How well do first-principles methods describe NiCl2·4H2O (P21/c)?

### Volume
| source | value | notes |
|---|---|---|
| expt. | 10.10 Å³/atom | 295 K, diffraction |
| r2SCAN+U+rVV10 | 9.54 Å³/atom | calculated |

### Density
| source | value | notes |
|---|---|---|
| expt. | 2.217 g/cm³ | monoclinic, 295 K, flotation |
| r2SCAN+U+rVV10 | 2.34 g/cm³ | calculated |

### Formation energy
| source | value | notes |
|---|---|---|
| expt. | -364.7 kcal/mol for NiCl2(H2O)4, or -1.054 eV/atom | formation enthalpy, single crystal, 298 K |
| expt. | -362.5 kcal/mol for NiCl2(H2O)4, or -1.048 eV/atom | formation enthalpy, 298.15 K |
| r2SCAN+U+rVV10 | -1.097 eV/atom | calculated |